Simulation summary

Q: What does DFT (r2SCAN) give for ScNiAl (P-62m)?
A: The volume is 15.7 Å³ per atom.

Q: What does DFT (r2SCAN) give for orthorhombic barium silver tin sulfide (BaAg2SnS4) (I222)?
A: The volume is 25.4 Å³ per atom.
Experimentally, BaAg2SnS4 (I222) has a volume of 24.78 Å³/atom (diffraction).

Q: What does r2SCAN+U+rVV10 give for CrRhCl6 (R3)?
A: The volume is 21.9 Å³ per atom.

Q: What does DFT (r2SCAN) give for orthorhombic intermetallic PdBi3 (Cmce) (spin-paired calculation)?
A: The volume is 27.1 Å³ per atom.

Task: estimate the DFT (r2SCAN) result for TlAg8V7F48 (P21/m).
Answer: volume 14.7 Å³ per atom

Q: What does DFT (r2SCAN) give for cubic scandium titanium carbide (ScTiC) (F-43m)?
A: The volume is 15.3 Å³ per atom.

Task: estimate the DFT (r2SCAN) result for monoclinic cobalt aluminum boride (Co16Al15B) (P2/c).
Answer: volume 11.1 Å³ per atom

Q: What does DFT (r2SCAN) give for orthorhombic palladium platinum boride (Pd2PtB) (C2221)?
A: The volume is 13.4 Å³ per atom.

Task: estimate the DFT (r2SCAN) result for perovskite CaHfO3.
Answer: volume 12.7 Å³ per atom

Q: What does HSEsol give for monoclinic Ag2CdGeS4 (Pc)?
A: The volume is 22.4 Å³ per atom.

Q: What does DFT (r2SCAN) give for triclinic GdY7Si8O28 (P1)?
A: The volume is 12.8 Å³ per atom.

Q: What does DFT (r2SCAN) give for rhombohedral Mn3VON3 (R3m)?
A: The volume is 11.8 Å³ per atom.

Q: What does DFT (r2SCAN) give for Li2CaMo6Se8 (P1)?
A: The volume is 20.7 Å³ per atom.

Task: estimate the r2SCAN+rVV10 result for rhombohedral Sn7Ge24MoTe32 (R3m).
Answer: volume 28.4 Å³ per atom

Task: estimate the DFT (r2SCAN) result for triclinic magnesium gallium sulfide (Mg11Ga18S36) (P1).
Answer: volume 23.4 Å³ per atom

Q: What does DFT (r2SCAN) give for Fe2GaB2 (I41/amd)?
A: The volume is 9.1 Å³ per atom.